Simulation summary

GdNi2Ga3 [Cmcm, no. 63] by PBE+U => volume 16.3 Å³ per atom
cubic LaAlO3, +1% isotropic strain within the (001) plane by GGA-PBE => energy relative to the unstrained structure 2.291 meV per atom, mean in-plane stress σ∥ (positive = tensile) 3.458 GPa
TiN, ε_[111] = -2.4%, uniaxial by GGA-PBE => cell length a 4.232 Å, volumetric mass density 5.426 g cm⁻³, average nearest-neighbor distance 2.116 Å, minimum first-shell coordination distance d_min of Ti 2.116 Å, largest Ti–ligand distance in the first coordination shell 2.116 Å, mean ε_trans 0.634 %; vs expt.: unstrained TiN (Fm-3m): a = 4.244 Å; unstrained TiN (cubic, Fm-3m): density = 5.4 g/cm³ (293 K)
Nd2MnRhO6 [P21/c] by PBE+U => volume 12.4 Å³ per atom
ZrSiO4 [F-43m, no. 216], -1.5% isotropic strain within the (110) plane by LDA => lowest ω_opt(Γ) (< 0 if imaginary) -72.81 cm-1
K4BePAs [R3m, no. 160] by GLLB-SC => computed direct band gap 3.229 eV
dolomite CaMgC2O6 [R-3, no. 148], -3.6% isotropic strain within the (0001) plane by PET-OMAD-S (machine-learned potential) => energy relative to the unstrained structure 18.16 meV per atom, mean in-plane stress σ∥ (positive = tensile) -7.793 GPa
PbCoBO4 [Pnma, no. 62] by r²SCAN => magnetization M 0.00 μB per atom
Zr3HfO8 [Pmmm] by r²SCAN => formation energy -3.77 eV/atom
Mn2S2Se, sheet by GGA-PBE (remark: doubtful: the average over energy may be far from the value at the Fermi level itself, and can even change the other way) => spin polarization near the Fermi level 93.89 %
alpha-AlAsO4, ε_[0001] = +1.6%, uniaxial by GGA-PBE => energy relative to the unstrained structure 0.763 meV per atom, σ (uniaxial, tension positive) 1.131 GPa
NaLiTaNbO6 [R3] by r²SCAN => volume 11.3 Å³ per atom
CoPt2Ni2Si4 [P3m1, no. 156], ε_[0001] = -0.5%, uniaxial by LDA => computed energy gap 0.00 eV
InN by HSE => computed energy gap 0.70 eV; vs expt.: band gap = 0.7 eV (approximate)
BiSeCl [Pnma, no. 62] by GGA-PBE => largest Bi–ligand distance in the first coordination shell 3.024 Å
NaAgSn [P6_3/mmc, no. 194] by GGA-PBE => volume 23.0 Å³ per atom
HfMn2 [P6_3/mmc, no. 194], +1% isotropic strain within the (11-20) plane by LDA => cell length a 4.800 Å, unit-cell parameter c 8.032 Å, volumetric mass density 12.09 g cm⁻³, average nearest-neighbor distance 2.494 Å, minimum first-shell coordination distance d_min of Hf 2.782 Å, largest Hf–ligand distance in the first coordination shell 2.992 Å; vs expt.: unstrained HfMn2 (MgZn2 type, P63/mmc): a = 4.995, c = 8.213 Å (X-ray powder diffraction)
anatase TiO2 [I41/amd], -2% biaxial strain in the (100) plane by GGA-PBEsol => orientationally averaged effective hole mass (harmonic average) 1.395 m_0, energy relative to the unstrained structure 9.298 meV per atom, mean in-plane stress σ∥ (positive = tensile) -6.803 GPa; vs expt.: unstrained TiO2 (anatase, I41/amd): hole mass = 0.8 m_e (298 K)
ordered CGe1.5Si1.5 [Cm, no. 8] by GGA-PBEsol => volumetric mass density 4.320 g cm⁻³, average nearest-neighbor distance 1.979 Å, cell length a 11.53 Å, unit-cell parameter b 3.452 Å, unit-cell parameter c 6.381 Å, lattice parameter β (conventional cell) 99.06 degrees
RuNbN2 [P4/mmm], at 9 GPa by GGA-PBE => density of states N(E) averaged over approximately EF ± 0.2 eV 0.506 states/eV per atom, Fermi-surface average of vF 4.145 10⁵ m/s
Mn3O4 [Fdd2, no. 43], ε_[001] = -1.6%, uniaxial by optB88-vdW => maximum local spin moment 4.161 μ_B; vs expt.: Mn3O4 (I41/amd): ordered moment = 4.65 μB (for Mn, the largest, on the Mn²⁺ site, at 4.2 K, by neutron diffraction)
HfSiC2 [P6_3mc, no. 186], +1.6% isotropic strain within the (0001) plane by GGA-PBEsol => cell length a 3.395 Å, unit-cell parameter c 10.56 Å, volumetric mass density 7.261 g cm⁻³, average nearest-neighbor distance 1.951 Å, minimum first-shell coordination distance d_min of Hf 2.083 Å, largest Hf–ligand distance in the first coordination shell 2.223 Å
Fe2Cu2InAl [P-6m2] by PET-OMat-S (machine-learned potential) (remark: without LO-TO splitting) => highest optical phonon frequency at Γ 296 cm-1
YScIn2N4 [Cm], +3% shear strain between [001] and [010] by optB88-vdW => energy relative to the unstrained structure 3.672 meV per atom, τ 2.971 GPa